DFT results

AlB2N2As in Imm2 / PBEsol / unit cell dimension a: 2.610 Å / b-axis lattice constant: 10.53 Å / unit cell dimension c: 4.316 Å / crystal density: 4.245 g/cm3 / mean nearest-neighbour (NN) spacing: 1.810 Å
Heusler TiCo2Al in Fm-3m / r2SCAN / B0: 187 GPa
TaNiGa in P-62m / r2SCAN / volume: 14 A^3/atom
TiFe3Al2 in P4/mmm / PBEsol / magnetic moment: 0.2 μ_B/atom
ordered Ba0.5Sr0.5Sn2O3 in Amm2 / HSE06 / calculated band-gap energy: 1.2 eV
Lu2CCl2 in R-3m, under 3 GPa pressure / TASK / electron effective mass: 0.52 m_0
Fe3As2O8 in P-1 / MACE-MPA-0 (machine-learned potential) / B0: 61 GPa
SrGeP2O8 in C2/m / r2SCAN / θD from the mean sound velocity: 561.1 K
GaSnO3 in P-31m / WC / calculated band-gap energy: 1.4 eV
Cs2ScCl5 in P4/mmm / PBEsol (remark: doubtful) / electron effective mass: 2.50 m_0
Pd5Ni4 in Immm, uniaxially strained by +2% along [100] / PBEsol / volume: 13 A^3/atom
La2Ir3CuAl4 in P-4m2 / r2SCAN / volume: 19 A^3/atom
PrSeCl in P4/nmm / r2SCAN / B0: 66 GPa
ordered Ta0.625Nb0.375N in Amm2 / WC / formation enthalpy: -1.5 eV/atom
Sc3Ti2N4 in R-3m / HSE06 / D(E) averaged from about 0.2 eV below to about 0.2 eV above EF: 0.283 states/eV per atom
ordered Ta0.5Nb0.5VO3 in R3, ferromagnetic / rMS-RPBEl / calculated band-gap energy: 0.0 eV
CsNbCl6 in F-43m / HSE06 (remark: doubtful) / hole conductivity effective mass (directional harmonic mean): 2.841 m_0
In2Ga2NSb3 in P3m1 / HSE06 / calculated band-gap energy: 0.0 eV
YAl2BP4 in Imm2 / HSE06 / calculated band-gap energy: 0.0 eV
ZrTi4S10 in P-3m1 / rVV10 / wavenumber of the lowest-lying optical phonon at the Brillouin zone centre (negative if imaginary): 20.34 cm^-1
Al3PAs2 in Immm / MACE-MPA-0 (machine-learned potential) / formation enthalpy: -0.3 eV/atom
Cs4Ag2PBi in Amm2 / r2SCAN+rVV10 / volume: 39 A^3/atom
C3H3N7O3 in P-1 / HSE06+D3 / volume: 11 A^3/atom; vs measured: volume 10.86 Å³/atom (150 K, diffraction)
CrFe5Tl2 in I4/mmm / r2SCAN (remark: doubtful) / volume: 15 A^3/atom
Ge4RuP4 in P1, uniaxially strained by -0.75% along [100] / PBEsol (remark: doubtful) / electron effective mass: 0.22 m_0
SbNiF6 in R-3, under 4.5 GPa pressure / r2SCAN / volume change: -12.43 %
SO2Cl2 in Fdd2, under 4 GPa pressure / HSE06+D3 / calculated minimum direct energy gap: 5.927 eV
Ba2AlSbO6 in Fm-3m / LDA (remark: doubtful) / hole conductivity effective mass (directional harmonic mean): 0.938 m_0
Rh5Pd in P-3m1 / PET-OMat-S (machine-learned potential) / formation enthalpy: 0.0 eV/atom
VHfNbS6 in R3 / rev-vdW-DF2 / magnetic moment: 0.2 μ_B/atom
Cs2FeBrF6 in I4/mmm, +2.4% uniaxial strain along [110] / LDA / magnetic moment: 0.5 μ_B/atom
Nd2MnO4 in I4/mmm, at the lattice parameters of Nd2CuO4 / PBEsol (remark: doubtful: the average over energy may be far from the value at the Fermi level itself, and can even change the other way) / D(E) averaged from about 0.2 eV below to about 0.2 eV above EF: 1.907 states/eV per atom